{"formula": "C₃Ca₂CdN₆", "sg": "C2/m, monoclinic", "xc": "r2SCAN", "average nearest-neighbor distance around Cd (CN = 6) [Å]": 2.402, "average nearest-neighbor distance around Ca (CN = 6) [Å]": 2.452}
{"formula": "Br₄In₂NaRb", "sg": "P2/m, monoclinic", "xc": "r2SCAN+SOC", "enthalpy of formation [eV per atom]": -1.36}
{"formula": "AlGaIn₂Sb₄", "sg": "R3m, rhombohedral", "xc": "SCAN", "remark": "doubtful: it includes the strain energy of another functional's geometry", "enthalpy of formation [eV per atom]": -0.16}
{"formula": "ZnSnSbBi", "sg": "R3m", "xc": "PET-OMat-S (machine-learned potential)", "c44 [GPa]": 13.41, "isotropic Poisson ratio (VRH)": 0.321, "polycrystalline longitudinal elastic wave velocity v_l [km s⁻¹]": 2.981, "v_t (polycrystal) [km s⁻¹]": 1.531, "Debye temperature derived from elastic moduli [K]": 156.7}
{"formula": "HfTiVN3", "sg": "P3m1", "xc": "r2SCAN+SOC", "mean atomic volume [Å3/atom]": 10.0}
{"formula": "HfNbO₆Y", "sg": "P-31c, trigonal", "xc": "vdW-DF3-opt1", "effective mass of electrons [m_e]": 1.47}
{"formula": "Cu₃Sn", "sg": "P6₃/mmc, hexagonal", "case": "biaxially strained by -1.5% in the (11-20) plane", "xc": "r2SCAN", "mean atomic volume [Å3/atom]": 13.9, "experiment": "unstrained Cu3Sn (Cmcm): volume 14.27 Å³/atom (293 K, diffraction)"}
{"formula": "HgLaOP", "sg": "P4/nmm, tetragonal", "xc": "SCAN+rVV10", "remark": "doubtful: the gap is so narrow that the bands may be inverted", "hole effective mass m_h* harmonically averaged over directions [m_e]": 0.359}
{"formula": "CdIn₂O₆Zn₂", "sg": "R3m, rhombohedral", "case": "at 5 gigapascals", "xc": "r2SCAN", "lowest optical phonon frequency at Γ (imaginary shown as negative) [cm^-1]": 37.42}
{"formula": "AlAs₂B", "sg": "Pmm2, orthorhombic", "case": "biaxially strained by -3% in the (001) plane", "xc": "PBEsol", "mean atomic volume [Å3/atom]": 17.1}
{"formula": "InNZr₂", "sg": "P6₃/mmc, hexagonal", "xc": "BEEF-vdW", "mean atomic volume [Å3/atom]": 17.8}
{"formula": "I₂SeSn₃Te", "sg": "Cm, monoclinic", "xc": "PET-OMAD-S (machine-learned potential)", "enthalpy of formation [eV per atom]": -0.47}
{"formula": "Br₂ISc", "sg": "C2/m, monoclinic", "case": "at 2 gigapascals", "xc": "r2SCAN+D3(BJ)", "mean atomic volume [Å3/atom]": 30.0}
{"formula": "Ag₂F₆Sn", "sg": "P-31m, trigonal", "xc": "PET-MAD-S 1.6 (machine-learned potential)", "remark": "without LO-TO splitting", "ω_max(Γ) [cm^-1]": 555}
{"formula": "BeCdSe₂", "sg": "P-4m2, tetragonal", "xc": "TASK", "calculated E_g^dir [eV]": 2.974}
{"formula": "GeHf₂SiY₂", "sg": "P4mm, tetragonal", "case": "same cell size and shape as Y₂Ti₂GeSi", "xc": "PBEsol", "ρ(300 K) [μΩ cm]": 54.4}
{"formula": "BaMg2CdGa", "sg": "I4mm", "xc": "HSE06", "calculated bandgap energy [eV]": 0.00}
{"formula": "ordered Cd₀.₂₅Hg₀.₇₅Te", "sg": "Pmm2, orthorhombic", "xc": "r2SCAN", "enthalpy of formation [eV per atom]": -0.29}
{"formula": "GaAs", "sg": "P42/mnm", "case": "+3.6% biaxial strain in the (001) plane, other dimensions held", "xc": "HSE06", "calculated E_g^dir [eV]": 0.712, "E_strain [meV per atom]": 27.73, "mean biaxial stress (tension positive) [GPa]": 4.736, "experiment": "unstrained GaAs (sphalerite, F-43m): band gap 1.43 eV (at Γ)"}
{"formula": "RbScTe₂", "sg": "P6₃/mmc, hexagonal", "case": "biaxially strained by +0.8% in the (0001) plane", "xc": "PBEsol", "total (electronic + ionic) dielectric constant": 16.1}
{"formula": "Al2InGa2As5", "sg": "Cm", "case": "+2.4% biaxial strain in the (010) plane, other dimensions held", "xc": "DD-PBE0", "calculated bandgap energy [eV]": 0.76}
{"formula": "beta-As₂Co₂O₇", "sg": "C2/m, monoclinic", "xc": "r2SCAN", "remark": "doubtful", "hole effective mass m_h* harmonically averaged over directions [m_e]": 4.956}
{"formula": "Mg2La2Pd", "sg": "I4/mmm", "case": "-1.5% biaxial strain in the (001) plane", "xc": "PBEsol", "lowest optical phonon frequency at Γ (imaginary shown as negative) [cm^-1]": 51.39}
{"formula": "As₂BaHfO₈", "sg": "C2/m, monoclinic", "xc": "r2SCAN", "lowest optical phonon frequency at Γ (imaginary shown as negative) [cm^-1]": 26.98, "average ε_∞": 3.041, "directionally averaged long-wavelength refractive index": 1.744}
{"formula": "IrLiPSc", "sg": "F-43m, cubic", "xc": "LDA", "remark": "doubtful: the gap is so narrow that the bands may be crossed or inverted", "calculated E_g^dir [eV]": 0.243}
{"formula": "infinite-layer CuO₂Sr", "sg": "P4/mmm, tetragonal", "case": "+3.6% uniaxial deformation along [110], cell otherwise fixed", "xc": "HSE06", "density of states N(E) averaged over approximately E_F ± 0.2 eV [states/eV per atom]": 0.145}
{"formula": "HfN₂OZr", "sg": "I4mm, tetragonal", "xc": "MACE-MPA-0 (machine-learned potential)", "lowest optical phonon frequency at Γ (imaginary shown as negative) [cm^-1]": 130.0}
{"formula": "FrHgLiSe₂", "sg": "I-4m2, tetragonal", "xc": "r2SCAN", "remark": "doubtful", "total (electronic + ionic) dielectric constant": 13.3}
{"formula": "Hg₂MgSe₂Te", "sg": "Imm2, orthorhombic", "xc": "HSE06", "lowest optical phonon frequency at Γ (imaginary shown as negative) [cm^-1]": 25.37}
{"formula": "Cu₂GaInTe₄", "sg": "I-42m, tetragonal", "xc": "MACE-MPA-0 (machine-learned potential)", "enthalpy of formation [eV per atom]": -0.31}
{"formula": "BiLi₂O₄Tl", "sg": "I-42m, tetragonal", "xc": "MACE-MPA-0 (machine-learned potential)", "G_VRH [GPa]": 12.32, "polycrystalline Young's modulus (Hill) [GPa]": 34.20, "c11 [GPa]": 127.2, "c12 [GPa]": 49.30, "c13 [GPa]": 47.45, "c33 [GPa]": 39.07}
{"formula": "ZrRuAu2", "sg": "P4/mmm", "xc": "LDA+SOC", "density of states N(E) averaged over approximately E_F ± 0.2 eV [states/eV per atom]": 0.179, "mean Fermi velocity ⟨v_F⟩ [10⁵ m/s]": 3.835}